Calculated properties

| compound | space group | case | measured | functional | remark | result |
|---|---|---|---|---|---|---|
| Ge3Mn5 | P6_3/mcm, #193 | - | ordered moment = 2.6 μB (hexagonal D8_8 Mn5Si3-type, for Mn, magnetometry) | PBEsol | - | density of electronic states g(E) within roughly 0.4 eV on either side of the Fermi level 0.713 states/eV per atom; spin polarization ratio near the Fermi energy -17.58 %; max. atomic spin moment ms 3.003 Bohr magnetons |
| As4CrMo | P2, #3 | - | - | LDA | doubtful: it includes the strain energy of another functional's geometry | E_form 0.0 eV per atom |
| C2SiTa | P3m1, #156 | +0.75% biaxial strain parallel to (0001) | - | MACE-MPA-0 (machine-learned potential) | - | cell volume per atom 12 A^3/atom |
| FeCo | Pm-3m | - | volume = 11.66 Å³/atom (diffraction) | MACE-MPA-0 (machine-learned potential) | - | cell volume per atom 12 A^3/atom |
| Sr2TiSnO6 | I4/m | - | - | GLLB-SC | doubtful | direction-averaged hole mass mh (harmonic mean) 2.075 m₀ |
| CrHfCN | P4/mmm | - | - | PBEsol | - | net magnetic moment μ 0.5 μB/atom |
| Ca5CdO6 | Cm, #8 | - | - | r2SCAN | - | computed VBM–CBM gap 2.9 eV |
| Fe6Ga6Y | Immm, #71 | - | Fe6Ga6Y (alloy, I4/mmm): ordered moment = 1.68 μB (for Fe, 15 K, neutron powder diffraction) | PBE | - | max. atomic spin moment ms 1.980 Bohr magnetons |
| GaIn3O6 | Pm, #6 | +1% [100] uniaxial strain | - | HSE06@PBE | - | computed minimum direct energy gap 2.612 eV |
| B2InN4Y | R3m, #160 | - | - | PET-OMAD-S+D3(BJ) (machine-learned potential) | - | K0 89 GPa |
| KLiMn3Se6 | C2 | at 12 GPa | - | PBEsol | - | length of lattice vector a 5.628 Å; lattice parameter b 10.12 Å; unit-cell edge length c 6.861 Å; mass per unit volume 6.189 g cm⁻³; average nearest-neighbor distance ⟨dNN⟩ 2.408 Å; average nearest-neighbor distance at the 3-coordinate Se site 2.372 Å |
| CSi | P3m1, #156 | +1% [0001] uniaxial strain | unstrained CSi (3C, F-43m): smallest direct gap = 6.0 eV (298 K) | HSE06@PBE | - | computed minimum direct energy gap 3.930 eV |
| ClO4Rb | F-43m, #216 | - | volume = 18.65 Å³/atom (diffraction) | PBEsol+D3(BJ) | - | cell volume per atom 17 A^3/atom |
| GaIn5N6 | P3m1, #156 | -3% [11-20] uniaxial strain | - | GFN1-xTB (tight binding) | - | cell volume per atom 16 A^3/atom |
| NbSn2 | Fddd, #70 | +0.5% [010] uniaxial strain | - | WC | - | density of electronic states g(E) within roughly 0.4 eV on either side of the Fermi level 0.515 states/eV per atom |
| alpha-Fe | - | - | ordered moment = 2.2 μB (for Fe, polarized neutron diffraction) | LDA | - | density of electronic states g(E) within roughly 0.2 eV on either side of the Fermi level 0.949 states/eV per atom; ⟨vF⟩ 4.306 10⁵ m/s; spin polarization ratio near the Fermi energy 39.97 %; max. atomic spin moment ms 2.035 Bohr magnetons |
| zinc-blende AlAs | F-43m | -2% uniaxial strain along [111] | unstrained AlAs (F-43m): volume = 22.67 Å³/atom (diffraction) | GFN1-xTB (tight binding) | - | cell volume per atom 22 A^3/atom |
| CdSnO2 | P4/nmm | - | - | HSEsol | - | computed VBM–CBM gap 1.6 eV |
| cubic perovskite BaO3Ti | - | -1.5% biaxial strain parallel to (110) | - | PBE | - | direction-averaged hole mass mh (harmonic mean) 1.143 m₀; strain energy per atom 7.062 meV atom⁻¹; ⟨σ∥⟩ (tension positive) -5.793 GPa |
| InN2Sc | R-3m, #166 | under 4 GPa pressure | - | PBE | - | εs 44 |
| PtS4Zr | P2/c, #13 | under 1 GPa pressure | - | HSE06@PBE | - | computed VBM–CBM gap 1.4 eV |
| Pt2Si | I4/mmm | +3.6% biaxial strain in the (110) plane, other dimensions held | - | PBEsol | - | average nearest-neighbor distance ⟨dNN⟩ 2.525 Å; minimum first-shell coordination distance d_min of Pt 2.525 Å; largest Pt–ligand distance in the first coordination shell 3.083 Å |
| Co2Ta | Fd-3m, #227 | -0.5% biaxial strain parallel to (111) | unstrained Co2Ta (α, MgZn2 type, P63/mmc): density = 12.73 g/cm³ (X-ray density, X-ray diffraction); unstrained Co2Ta (MgCu2 type (C15), Fd-3m): a = 6.72 Å | PBEsol | - | length of lattice vector a 6.622 Å; mass per unit volume 13.67 g cm⁻³; average nearest-neighbor distance ⟨dNN⟩ 2.471 Å; minimum first-shell coordination distance d_min of Ta 2.739 Å; largest Ta–ligand distance in the first coordination shell 2.874 Å |
| Au2CoCu | C2/m, #12 | sheared by +6.75% between the [100] and [010] axes | - | PBE | - | net magnetic moment μ 0.4 μB/atom |
| HfSe2 | - | 2D sheet, in the unit cell of NbSe2 | - | PBEsol | - | average nearest-neighbor distance ⟨dNN⟩ 2.608 Å; z_max − z_min of the atomic positions 3.410 Å; average nearest-neighbor distance at the 6-coordinate Hf site 2.608 Å |
| Al4N2AsSb | P-42m | - | - | r2SCAN | - | K0 107 GPa |
| Co3CuNi4 | P3m1, #156 | -1% biaxial strain parallel to (10-10) | - | MACE-MPA-0 (machine-learned potential) | - | cell volume per atom 11 A^3/atom |
| Bi2CoGeO6 | R3, #146 | -0.75% biaxial strain parallel to (0001) | - | PET-OMat-S (machine-learned potential) | - | strain energy per atom 1.294 meV atom⁻¹; ⟨σ∥⟩ (tension positive) -2.186 GPa |
| SnPbSi2Ge4 | I-4 | -2% biaxial strain in the (001) plane | - | PET-OMat-S (machine-learned potential) | - | strain energy per atom 5.954 meV atom⁻¹; ⟨σ∥⟩ (tension positive) -1.881 GPa |
| CdCrSe2 | R3m, #160 | -2% [11-20] uniaxial strain | - | PBEsol | - | length of lattice vector a 4.158 Å; unit-cell edge length c 20.76 Å; mass per unit volume 5.244 g cm⁻³; average nearest-neighbor distance ⟨dNN⟩ 2.514 Å; minimum first-shell coordination distance d_min of Cd 2.608 Å; largest Cd–ligand distance in the first coordination shell 2.639 Å |
| half-Heusler PdSbSc | - | - | - | MACE-MPA-0 (machine-learned potential) | - | Voigt–Reuss–Hill shear modulus 35.21 GPa; E_Hill 94.13 GPa; C11 127.8 GPa; C12 80.23 GPa; C44 45.81 GPa; ν_VRH 0.337 |
| SSeSi | P3m1, #156 | - | SSeSi (phase not stated): density = 2.63 g/cm³ (orthorhombic, shock-synthesised) | PBE+D3(BJ) | - | mass per unit volume 3.985 g cm⁻³; average nearest-neighbor distance ⟨dNN⟩ 2.375 Å; length of lattice vector a 3.375 Å; unit-cell edge length c 5.876 Å; average nearest-neighbor distance at the 6-coordinate Si site 2.389 Å |